crystal, space group, system, functional, remark, result, experiment
Sr2ZrRuO6, No. 87, -0.8% biaxial strain in the (100) plane, DFT (PBEsol), -, average DOS within approximately ±0.2 eV of the Fermi level 0.269 states/eV per atom; electron spin polarization in an energy window around EF -94.88 %; maximum local spin moment 1.401 Bohr magnetons, -
Ga4P3N, No. 215, -, DFT (PBE), -, calculated Vickers hardness (empirical relation) 8.522 GPa; aggregate compressional wave velocity VP 6.132 km s⁻¹; transverse sound velocity vt of the polycrystalline aggregate 3.591 km s⁻¹; Debye temperature derived from elastic moduli 449.8 K, -
simple cubic Ge, Pm-3m, -, PBE+rVV10L, -, mean atomic volume 19.9 A^3/atom, Ge (Fd-3m): volume = 22.63 Å³/atom (diffraction)
RbZn4As3, No. 123, -, DFT (r2SCAN), -, formation energy -0.40 eV/atom, -
PdAgCu2, No. 123, +0.75% biaxial strain in the (001) plane, DFT (PBEsol), -, mean atomic volume 13.5 A^3/atom, -
P2Se3, No. 14, -, SevenNet-0+D3(BJ) (machine-learned potential), -, softest optical mode frequency at q = 0 (negative if unstable) 15.34 1/cm, -
Al12As9SbP2, Pm, "+2.4% biaxial strain in the (010) plane, other dimensions held", DFT (PBEsol), doubtful: it includes the strain energy of another functional's geometry, E_strain 24.65 meV/atom, -
cubic perovskite SrCrO3, -, -, optB88-vdW, -, maximum local spin moment 1.477 Bohr magnetons, "SrCrO3 (tetragonal perovskite, P4/mmm): ordered moment = 0.8 μB (for Cr, minority tetragonal phase)"
LuYNi8B8, No. 115, -, DFT (PBE), -, unit-cell parameter a 5.030 Å; c-axis length 6.998 Å, -
cubic perovskite BaZrO3, -, started as R3m, rigid-ion Morse (force field), -, relative total energy (P63/mmc phase taken as zero) -95.05 meV/atom, -
ScYAl2O6, R32, -, HSEsol, -, calculated band gap Eg 5.83 eV, -
Mn3RhN, No. 221, at 3 GPa, DFT (r2SCAN), -, average DOS within approximately ±0.2 eV of the Fermi level 1.264 states/eV per atom, -